DFT results

At the PBE level, PbGeSi4N8 (space group F-43m) shows an average volume per atom of 9.8 Å³ per atom. According to LDA, GeSnN2 (space group R-3m) (P = 2.5 GPa) has an average volume per atom of 12.3 Å³ per atom. According to PBEsol, LuYAl2O6 (space group Imm2) has an average volume per atom of 10.0 Å³ per atom. According to PBE, InI (space group Pm-3m) has an average volume per atom of 37.8 Å³ per atom. In experiments on InI (Cmcm), the volume is 37.20 Å³/atom (diffraction).